1. intermetallic Ni$_{2}$InBi in P4mm, #99: DFT-PBEsol (remark: without LO-TO splitting) highest-frequency Γ mode without LO–TO splitting 212 cm^-1
2. Nb4Mn2Ir4NiPtAl4 in I-42m: MACE-MPA-0 (machine-learned potential) (remark: without LO-TO splitting) highest-frequency Γ mode without LO–TO splitting 321 cm^-1
3. Al3InP4S12Se4 in P1: SevenNet-0+D3(BJ) (machine-learned potential) (remark: without LO-TO splitting) highest-frequency Γ mode without LO–TO splitting 499 cm^-1
4. Al$_{2}$Hf$_{2}$O$_{7}$ (aluminum hafnium oxide) in C2/m, #12: MACE-MPA-0 (machine-learned potential) (remark: without LO-TO splitting) highest-frequency Γ mode without LO–TO splitting 881 cm^-1
5. ordered In$_{0.25}$Al$_{0.75}$Se in P6$_{3}$mc, #186: MACE-MPA-0+D3(BJ) (machine-learned potential) (remark: without LO-TO splitting) highest-frequency Γ mode without LO–TO splitting 421 cm^-1
6. intermetallic Ti$_{3}$Pt in Cmcm, #63: DFT (r2SCAN) (remark: without LO-TO splitting) highest-frequency Γ mode without LO–TO splitting 278 cm^-1
7. BaCaPBr in R$\bar{3}$m, #166: SevenNet-0 (machine-learned potential) (remark: without LO-TO splitting) highest-frequency Γ mode without LO–TO splitting 220 cm^-1
8. intermetallic In$_{8}$Al in I4/mmm, #139: DFT (r2SCAN) (remark: without LO-TO splitting) highest-frequency Γ mode without LO–TO splitting 137 cm^-1
9. Pd3InSn2 in P-6m2: SOGGA11 (remark: without LO-TO splitting) highest-frequency Γ mode without LO–TO splitting 216 cm^-1
10. gamma-lithium orthophosphate, +2% biaxial strain in the (010) plane: PET-OMAD-S (machine-learned potential) (remark: without LO-TO splitting) highest-frequency Γ mode without LO–TO splitting 1105 cm^-1; vs measured: unstrained Li3PO4 (Pnma): highest zone-centre phonon = 1153 cm⁻¹ (powder, infrared absorption)
11. Hf$_{2}$TiO (hafnium titanium oxide) in Cc, #9: MACE-MPA-0 (machine-learned potential) (remark: without LO-TO splitting) highest-frequency Γ mode without LO–TO splitting 420 cm^-1
12. CO2 in P42/mnm, at 6 GPa: rVV10 (remark: without LO-TO splitting) highest-frequency Γ mode without LO–TO splitting 2290 cm^-1; vs measured: CO2 (alpha-CO2 (cubic), Pa-3): highest zone-centre phonon = 2344 cm⁻¹ (film, 65 K, infrared transmission spectroscopy)
13. Ni$_{2}$GeSe$_{4}$ in Fd$\bar{3}$m, #227: DFT (LDA) (remark: without LO-TO splitting) highest-frequency Γ mode without LO–TO splitting 258 cm^-1
14. CsRbPtC$_{2}$ (cesium rubidium platinum carbide) in P3m1, #156: HISS+SOC (remark: without LO-TO splitting) highest-frequency Γ mode without LO–TO splitting 1952 cm^-1
15. GeIrSi in Pnma, #62: PET-OMat-S (machine-learned potential) (remark: without LO-TO splitting) highest-frequency Γ mode without LO–TO splitting 420 cm^-1
16. intermetallic TaNi in Pm$\bar{3}$m, #221: MACE-MPA-0 (machine-learned potential) (remark: without LO-TO splitting) highest-frequency Γ mode without LO–TO splitting 122 cm^-1